Calculated properties

Formula	Symmetry	Case	Functional	Remark	Result	observed
SrNbPO₂	P4/mmm, tetragonal	-	LDA	-	electronic DOS in a window of about ±0.2 eV centered on the Fermi energy 0.126 states/eV per atom	-
ScPd6Sb	P4/mmm	-1.2% biaxial strain in the (100) plane	GGA-PBEsol	-	electronic DOS in a window of about ±0.2 eV centered on the Fermi energy 0.310 states/eV per atom; E(ε) − E(0) 4.365 meV atom⁻¹; average in-plane normal stress (+ tensile, − compressive) -3.692 GPa	-
Ta2IrAl5	C2/m	+2.4% uniaxial strain along [010]	TASK	-	electronic DOS in a window of about ±0.2 eV centered on the Fermi energy 0.439 states/eV per atom	-
infinite-layer SrCuO₂	P4/mmm, tetragonal	P = 4 GPa	LDA	-	electronic DOS in a window of about ±0.2 eV centered on the Fermi energy 0.178 states/eV per atom; mean carrier speed at the Fermi energy 6.736 10⁵ m/s	-
intermetallic Mg₅Hf₃	I4/mmm, tetragonal	-	r²SCAN	-	electronic DOS in a window of about ±0.2 eV centered on the Fermi energy 0.883 states/eV per atom	-
intermetallic ZrTi₂MoZn₂	Cmmm, orthorhombic	uniaxial strain ∥ [001]: +3%	GGA-PBEsol	-	electronic DOS in a window of about ±0.2 eV centered on the Fermi energy 0.876 states/eV per atom; E(ε) − E(0) 3.941 meV atom⁻¹; σ_uniaxial (tensile > 0) 2.258 GPa	-
intermetallic Sr₂Cu₂Al	R3̄m, rhombohedral	+1.2% (0001) biaxial strain	r²SCAN+SOC	-	electronic DOS in a window of about ±0.2 eV centered on the Fermi energy 0.651 states/eV per atom; E(ε) − E(0) 2.999 meV atom⁻¹; average in-plane normal stress (+ tensile, − compressive) 1.348 GPa	-
dicobalt boride	I4/mcm, tetragonal	uniaxial strain ∥ [110]: -0.5%	r²SCAN	-	electronic DOS in a window of about ±0.2 eV centered on the Fermi energy 0.546 states/eV per atom; spin polarization P close to the Fermi level -62.97 %; largest local spin magnetic moment μ_spin 1.456 μ_B	unstrained Co2B (tetragonal CuAl2-type, I4/mcm): ordered moment = 0.8 μB (for Co)
indium bismuth selenide (InBiSe₂)	C2/c, monoclinic	lattice parameters set to InBiS₂ values	GGA-PBEsol	-	electronic DOS in a window of about ±0.2 eV centered on the Fermi energy 0.177 states/eV per atom	-
platinum zinc silicide (Pt₂ZnSi₂)	C2/m, monoclinic	-	r²SCAN	-	electronic DOS in a window of about ±0.2 eV centered on the Fermi energy 0.265 states/eV per atom; shear modulus (VRH average) 64.51 GPa; polycrystalline Young's modulus (Hill) 170.6 GPa; Poisson's ratio from the Hill-averaged bulk and shear moduli 0.322; longitudinal sound velocity vl (polycrystalline) 4.821 km s⁻¹; isotropic aggregate VS 2.469 km s⁻¹	-
La₄GeTeSe₂	I4/mmm, tetragonal	-	OFR2	-	electronic DOS in a window of about ±0.2 eV centered on the Fermi energy 0.422 states/eV per atom	-
Sc₆TeSSe	Cm, monoclinic	-	mBEEF	doubtful: the average over energy may be far from the value at the Fermi level itself, and can even change the other way	electronic DOS in a window of about ±0.2 eV centered on the Fermi energy 0.699 states/eV per atom	-